compound & space group & case & functional & remark & result & experiment \\
\hline
monoclinic Y$_2$FeC$_2$ & No. 12 & - & r2SCAN & - & shear modulus 56 GPa; modulus of elasticity 142 GPa & - \\
YOF (0001) [R$\bar{3}$m] on a SrGa$_2$Te$_4$ (010) [Cccm] substrate & - & - & r2SCAN+rVV10 & - & ideal work of separation (W$_{sep}$) 0.409 J/m^2; shortest interfacial contact distance 2.48 Å; interfacial dipole -0.518 eV & - \\
monoclinic Y$_2$Ge$_2$O$_7$ & No. 14 & - & r2SCAN & - & cell volume per atom 14.0 Å³ per atom & Y2Ge2O7 (P43212): volume = 13.01 Å³/atom (295 K, diffraction) \\
Re (0001)/LiNbO$_3$ (11$\bar{2}$0) interface & - & - & r2SCAN+rVV10 with HSE06 band edges & - & electron Schottky barrier 1.24 eV & - \\
LaAlO$_3$ (110) [Pm$\bar{3}$m] on a CdS (110) [F$\bar{4}$3m] substrate & - & - & r2SCAN+rVV10 & - & ideal work of separation (W$_{sep}$) 0.594 J/m^2; shortest interfacial contact distance 2.21 Å; interfacial dipole -0.144 eV & - \\
film of Ag (110) [Fm$\bar{3}$m] on La$_4$O$_4$Se$_3$ (110) [Amm2] & - & - & r2SCAN+rVV10 with HSE06 band edges & this method failed a lab check: a barrier's change between two metals on one substrate & electron Schottky barrier 0.821 eV; hole Schottky barrier 1.41 eV & - \\
cubic La$_6$In$_2$C & No. 225 & - & r2SCAN & - & first-step mass gain due to Al uptake 1.7 % & - \\
Fm-3m GeTe(110) on F-43m InP(110) & - & - & r2SCAN+rVV10 & - & ideal work of separation (W$_{sep}$) 0.828 J/m^2; shortest interfacial contact distance 2.58 Å; interfacial dipole 0.156 eV & - \\
interface of ZnTe with GaSb on ZnTe(110) & - & - & HSE06+SOC & - & valence band offset (first layer relative to the second layer) -0.807 eV; calculated band gap of the first layer 1.99 eV; calculated band gap of the second layer 0.618 eV & the interface of GaSb with ZnTe: valence band offset = 0.34 eV (GaSb's edge is the higher, (110) face, crystalline ZnTe on GaSb(110), photoemission) \\
Mo0.25W0.75Se2 on WSe2 & - & - & r2SCAN+rVV10 with HSE06 band edges & - & conduction band offset (top layer relative to the bottom layer) -0.0691 eV & - \\
AlAs (001)–CoSi$_2$ interface & - & - & r2SCAN & - & areal energy density of the interface 1.64 J/m^2 & - \\
R-3m RbHoSe2(10-14) on R-3m Th3N4(0001) & - & - & r2SCAN+rVV10 & - & ideal work of separation (W$_{sep}$) 0.735 J/m^2; shortest interfacial contact distance 2.26 Å; interfacial dipole -0.179 eV & - \\
film of NiS (02$\bar{2}$1) [R3m] on InSb (110) [F$\bar{4}$3m] & - & - & r2SCAN+rVV10 with HSE06 band edges & this method failed a lab check: a barrier's change between two metals on one substrate & electron Schottky barrier -0.121 eV; hole Schottky barrier 0.210 eV & - \\
ZnGeP$_2$ (110) [I$\bar{4}$2d] on a ZnS (110) [F$\bar{4}$3m] substrate & - & - & r2SCAN+rVV10 & - & ideal work of separation (W$_{sep}$) 1.55 J/m^2; shortest interfacial contact distance 2.29 Å; interfacial dipole 0.156 eV & - \\
film of Pt (111) [Fm$\bar{3}$m] on Cu$_2$CdSiS$_4$ (010) [Pmn2$_1$] & - & - & r2SCAN+rVV10 with HSE06 band edges & this method failed a lab check: a barrier's change between two metals on one substrate & electron Schottky barrier 1.54 eV; hole Schottky barrier 0.820 eV & - \\
MoS$_2$ (0001) [P6$_3$/mmc] on a La$_2$O$_2$Te (103) [I4/mmm] substrate & - & - & r2SCAN+rVV10 & - & ideal work of separation (W$_{sep}$) 0.455 J/m^2; shortest interfacial contact distance 3.01 Å; interfacial dipole 0.560 eV & - \\
ZnAl$_2$Te$_4$ (100) [I$\bar{4}$] on a CuInSe$_2$ (110) [I$\bar{4}$2d] substrate & - & - & r2SCAN+rVV10 & - & ideal work of separation (W$_{sep}$) 0.158 J/m^2; shortest interfacial contact distance 3.07 Å; interfacial dipole -0.504 eV & - \\
AgMg (110)/TiN (110) interface & - & - & r2SCAN+rVV10 & - & separation work 2.58 J/m^2; W$_{ad}$ (capped at 2γ_metal) 2.18 J/m^2; contact angle 0 deg; equilibrium interface separation d$_{eq}$ 1.94 Å & - \\
P21/m TiS3(10-1) on Fm-3m CaF2(111) & - & - & r2SCAN+rVV10 with HSE06 band edges & - & valence band offset (film relative to the substrate) 4.57 eV; conduction band offset (film relative to the substrate) -3.84 eV & - \\
Al$_4$CO$_4$ (010) [Cmc2$_1$] on a Ga$_2$O$_3$ (100) [C2/m] substrate & - & - & r2SCAN+rVV10 & - & ideal work of separation (W$_{sep}$) 0.864 J/m^2; shortest interfacial contact distance 1.98 Å; interfacial dipole 0.0184 eV & - \\
MnAl (001) [P4/mmm] on a TiB (001) [Pnma] substrate & - & - & r2SCAN+rVV10 & - & ideal work of separation (W$_{sep}$) 4.14 J/m^2; shortest interfacial contact distance 2.16 Å & - \\
film of Nb (110) [Im$\bar{3}$m] on ZnAl$_2$Se$_4$ (100) [I$\bar{4}$] & - & - & r2SCAN+rVV10 with HSE06 band edges & this method failed a lab check: a barrier's change between two metals on one substrate & electron Schottky barrier 1.55 eV; hole Schottky barrier 1.68 eV & - \\
monoclinic Ti$_5$N$_2$ & No. 15 & (112) surface plane & r2SCAN & - & vacuum work function 4.07 eV & - \\
MgCl2 on ZrSe3 & - & - & r2SCAN+rVV10 & - & binding energy E$_b$ 11.3 meV/Å²; interface spacing 3.52 Å; interfacial dipole -0.0622 eV & - \\